Computed values

We ran r2SCAN on Sr2PtHfO6 (space group I4/m) and found that its magnetization M is 0.00 μ_B/atom.

When PdPtI4 (space group P-1) is calculated with optB86b-vdW, the heat of formation is -0.11 eV atom⁻¹.

When Be4In3Al5S16 (space group Pm) is calculated with DD-RSH-CAM with spin-orbit coupling, the calculated DD-RSH-CAM direct–fundamental gap difference Eg,dir − Eg is 0.17 eV.

When Mn5Si3-type Ti5Si3 is calculated with r2SCAN, the crystallographic density Dx is 4.38 g cm⁻³, the decomposition energy (negative if stable) is -37 meV/atom, the cohesive energy per atom is 5.48 eV atom⁻¹ and the total density of states (TDOS) at EF is 0.49 per eV per atom. In the lab, Ti5Si3 (P63/mcm) shows a density of 4.32 g/cm³ (hexagonal, theoretical density).

When CsAlMo2O8 (space group P-3m1) is calculated with r2SCAN, the mean atomic volume is 18.1 A^3/atom. In the lab, CsAlMo2O8 (P-3m1) shows a volume of 17.87 Å³/atom (diffraction).

We ran r²SCAN+U+rVV10 on CsCrWCl6 (space group Cm) and found that its crystallographic density Dx is 3.54 g cm⁻³.

We ran PBE on MnF4 (space group I4_1md) and found that its mean atomic volume is 12.3 A^3/atom.

When Lu2CoTcO6 (space group P2_1/m) is calculated with r2SCAN, the heat of formation is -2.65 eV atom⁻¹.

When Pb2P2S6 (space group P2_1/c) is calculated with r2SCAN, the crystallographic density Dx is 4.65 g cm⁻³, the decomposition energy (negative if stable) is -50 meV/atom and the cohesive energy per atom is 3.56 eV atom⁻¹. In the lab, it shows a density of 4.79 g/cm³ (monoclinic, single crystal, X-ray).

When Li3NbO4 (space group P-43m) (gap: G0W0) is calculated with the Bethe-Salpeter equation (on r²SCAN's bands), the Eb^BSE (lowest singlet exciton) is 2.481 eV, the E(first bright exciton) − E(S1) is 158 meV, the total oscillator strength f_tot of the first bright exciton is 0.30 per nm³, the first bright exciton's oscillator strength in its most strongly absorbed polarisation is 0.3 per nm³ and the singlet–triplet exchange splitting of the lowest exciton is 413.9 meV.

When Sr3P2S8 (space group P-3) is calculated with r²SCAN+rVV10, the calculated band gap is 2.51 eV.

We ran r2SCAN on LiVO2 (space group P6_3/mmc) (without spin polarization) and found that its heat of formation is -2.58 eV atom⁻¹.

When GdTaN2 (space group P63/mmc) is calculated with r2SCAN, the crystallographic density Dx is 12.33 g cm⁻³, the decomposition energy (negative if stable) is 32 meV/atom, the cohesive energy per atom is 6.93 eV atom⁻¹ and the total density of states (TDOS) at EF is 0.03 per eV per atom.

We ran r2SCAN on Nb3Ge2 (space group P4/mbm) and found that its magnetization M is 0.00 μ_B/atom.

We ran r2SCAN on AgCo2SeCl3 (space group R-3m) (remark: the magnetic order is undecided) and found that its magnetization M is 0.00 μ_B/atom.

When Na2CuCoF6 (space group P2_1/c) is calculated with r2SCAN, the maximum local moment m_max is 2.53 μB, the saturation magnetization is 0.20 T and the energy advantage of parallel spin alignment over the best alternative arrangement is -25 meV per magnetic atom.